DFT results

formula, space group, system, method, remark, result, measured
ordered Mg₀.₅Zn₀.₅S₀.₅Se₀.₅, "Pmm2, No. 25", -, GLLB-SC, -, computed smallest direct gap 3.590 eV, -
ordered LiTa₀.₅Nb₀.₅O₃, "C2, No. 5", "(100) biaxial strain, ε∥ = +2%, ε⊥ = 0", SCAN, doubtful, CBM effective mass 3.56 m₀, -
NbSiP, "P4/nmm, No. 129", using the NbSiAs cell parameters, r2SCAN, -, incompressibility 130 GPa, -
ordered WS₀.₅Se₁.₅, "P3m1, No. 156", "(0001) biaxial strain, ε = +1.5%", PET-MAD-S 1.6+D3(BJ) (machine-learned potential), -, strain-induced change in total energy 7.041 meV atom⁻¹; average in-plane stress (tensile positive) 3.663 GPa, -
Ti2NbCN2, Amm2, "+1% biaxial strain in the (100) plane, other dimensions held", PET-OMAD-S (machine-learned potential), -, strain-induced change in total energy 4.053 meV atom⁻¹; average in-plane stress (tensile positive) 6.358 GPa, -
ordered Mo₀.₂₅W₀.₇₅S₁.₅Se₀.₅, "Cm, No. 8", "ε_[001] = -0.8%, uniaxial", GFN1-xTB (tight binding), doubtful, reciprocal of the direction-averaged inverse hole effective mass 1.355 m₀, -
GeO2, R32, -, HSE06, -, computed band gap 5.06 eV, "GeO2 (rutile, P42/mnm): band gap 4.68 eV (10 K, optical absorption)"
YSc₂In₂N₅, "R3m, No. 160", -, SevenNet-l3i5+D3(BJ) (machine-learned potential), -, incompressibility 185 GPa, -
ordered HfS₀.₅Se₁.₅, "P3m1, No. 156", -, r²SCAN+rVV10, without LO-TO splitting, top zone-centre optical mode 307 cm^-1, -
HfSi₃O₈, "C2/m, No. 12", using the GeSi₃O₈ cell parameters, PBE0, -, computed smallest direct gap 6.246 eV, -
InAlO₃, "R3c, No. 161", -, HSE06, -, computed smallest direct gap 4.134 eV, -
ordered Cd₀.₁₂₅Zn₀.₈₇₅S₀.₇₅Te₀.₂₅, "P3m1, No. 156", -, PBEsol, -, lattice parameter a 3.951 angstrom; c lattice constant 25.96 angstrom; ρ 4.816 g cm⁻³; ⟨dNN⟩ 2.365 angstrom, -